Simulation summary

Compound	Symmetry	Case	expt.	Functional	Remark	Result
Na3LiI4	P-43m, No. 215	Mg_Li, 1 out of 4	-	PBE+D4	doubtful: the moment doesn't fit the electron count, so bands are partly filled on this k-mesh	computed largest E_g near the Fermi energy 3.430 eV; computed occupied-unoccupied gap 0.000 eV
W3Cr2MoN6	R3	-	-	PBEsol	doubtful: the cell and its end members may not have kept one structure	formation energy referenced to the R3 phases of WMoN2 and WCrN2 12.96 meV atom⁻¹
Ba4SeS3	Pm-3m, No. 221	-	-	PBEsol+D3	-	transverse elastic wave velocity in the polycrystal 2.337 km/s; θ_D from elastic constants 243.0 K
HfNbTa4Si12	I222, No. 23	-	-	LAK	doubtful: it includes the strain energy of another functional's geometry	formation energy referenced to the C222 phases of HfTa2Si6 and NbTa2Si6 0.657 meV atom⁻¹
Li2FCl(11-20) surface	P3m1, No. 156	d_slab = 7.1 Å	-	r2SCAN0+D4	-	computed min. direct gap 8.068 eV
copper (Cu)	-	(110) surface, d_slab = 3.8 Å	Cu (Fm-3m): mean surface energy = 1.67 J/m² (solid-vapour, used for boundary data at 1065 C)	PBEsol	-	E_surf 1.9 J/m²
KRb3Ni2O4	Amm2, No. 38	-	-	PBE	-	mean bond length at the K site for 5-fold coordination 2.950 Å
W2Mo2SSe7	P3m1	neutral Se vacancy (site 4 of 7), 36-atom cell	-	r2SCAN+D3(BJ)	-	average outward displacement of the defect's nearest neighbors -0.088 Å; maximum host-atom displacement Δr_max 0.096 Å
monoclinic zirconium dioxide	P2_1/c, No. 14	Si_Zr, 1 out of 8	-	SCAN	doubtful: it includes the strain energy of another functional's geometry	substitutional energy 4.4 eV
hexagonal WC	P-6m2	N substituting for C, 1 in 18	-	PBEsol	-	a 2.900 Å; c 2.829 Å; average of the 6 shortest interatomic distances from the doping site 2.195 Å; change in average atomic volume -0.191 %
Mn2Co3Ni3	P-4m2, No. 115	-	-	WC	-	average DOS within approximately ±0.4 eV of the Fermi level 1.405 states/eV per atom; spin polarisation near the Fermi level 14.71 %; maximum local spin moment 2.770 μ_B
CuAl2-type Ta2Ni(101) surface	I4/mcm, No. 140	d_slab = 7.5 Å	-	EAM (force field)	-	E_surf 2.3 J/m²
TaN	P-62m	neutral Ta vacancy (6-fold site), 36-atom cell, N-rich	-	SevenNet-0 (machine-learned potential)	-	formation enthalpy 0.5 eV
rock-salt CsCl	Fm-3m	(110) surface, 7.3 Å film	CsCl (Pm-3m): ionisation energy = 7.71 eV (photoelectric threshold)	MS2	-	VBM depth below vacuum 5.5 eV
half-Heusler NiMnSb(110) surface	-	d_slab = 6.3 Å	-	PBEsol	-	net magnetic moment μ 1.3 μ_B/atom
NiIn4(110) surface	Ccce, No. 68	d_slab = 10.9 Å	-	r2SCAN	doubtful: it includes the strain energy of another functional's geometry	E_surf 0.8 J/m²
TaRuCoAl(110) surface	P4mm, No. 99	d_slab = 8.8 Å	-	MACE-MPA-0 (machine-learned potential)	-	E_surf 2.0 J/m²
Ru2CoPtAl4(110) surface	P4/mmm, No. 123	d_slab = 10.5 Å	-	r2SCAN	-	average DOS within approximately ±0.2 eV of the Fermi level 0.494 states/eV per atom
Bi3SbTe6	Cm	-	-	PBE+D3(BJ)	-	average layer spacing d_avg 10.06 Å
MoSiC2	P3m1	Nb substituting for Mo (site 1 of 2), 1 in 8	-	PBE	doubtful: it includes the strain energy of another functional's geometry	substitutional energy -0.6 eV
Sb6SeTe8	P1, No. 1	-	-	PBE	-	a 4.302 Å; b 10.80 Å; c 11.38 Å
Bi2InSbTe6	Cm, No. 8	freestanding sheet, 2-layer-thick film	-	PBE+D3	doubtful	CBM depth below vacuum 4.5 eV
BiInTe3	C2/m, No. 12	-	-	PET-OMat-S+D3(BJ) (machine-learned potential)	-	average volume per atom 32 Å³ per atom
AlGaN2	P3m1, No. 156	Va_Ga^0 (site 1 of 2), 32 atoms per supercell	-	LDA	doubtful: the moment doesn't fit the electron count, so bands are partly filled on this k-mesh	computed largest E_g near the Fermi energy 1.627 eV; computed occupied-unoccupied gap 0.000 eV
AuAg3(001) surface	Pmmn, No. 59	d_slab = 14.9 Å	-	PBEsol	-	mean nearest-neighbour (NN) spacing 2.828 Å; slab thickness between the outermost nuclei 13.73 Å; shortest interatomic contact 2.778 Å
bismuth(III) selenide (Bi2Se3)	Pnma, No. 62	-	a = 11.83, b = 4.09, c = 11.62 Å (diffraction, on the paper's own axes); Bi2Se3 (tetradymite, R-3m): density = 7.51 g/cm³	PBEsol	-	a 11.71 Å; b 4.108 Å; c 11.40 Å; density 7.932 g cm⁻³; mean nearest-neighbour (NN) spacing 2.800 Å; shortest interatomic contact 2.749 Å
Hf	Fm-3m	(110) surface, 4.7 Å film	-	rSCAN	-	average DOS within approximately ±0.2 eV of the Fermi level 1.070 states/eV per atom
lutetium nickel borocarbide (LuNi2B2C)	I4/mmm, No. 139	N_B, 25% N-doped	-	PBE	doubtful: the average over energy may be far from the value at the Fermi level itself, and can even change the other way	average DOS within approximately ±0.4 eV of the Fermi level 0.451 states/eV per atom
LiZn	-	(111)-cut slab, thickness ~14 Å, Cu replacing the outermost Li atoms	-	PBE	-	mean nearest-neighbour (NN) spacing 2.527 Å; vertical distance between the top and bottom atoms 12.26 Å; distance from a substituent to the closest unsubstituted atom of the slab 2.306 Å
alpha-cristobalite silicon dioxide(001) surface	-	d_slab = 5.3 Å	SiO2 (amorphous): ionisation energy = 9.4 eV	PBEsol	-	VBM depth below vacuum 8.0 eV
SnGe4Se2Te3	Cm	P substituting for Se (site 2 of 2), 1 in 6	-	PET-OMat-S (machine-learned potential)	-	substitutional energy 0.8 eV
bismuth telluride iodide (BiTeI)	P3m1, No. 156	freestanding sheet, 2-layer-thick film	-	r2SCAN+D3(BJ)	doubtful	CBM depth below vacuum 3.9 eV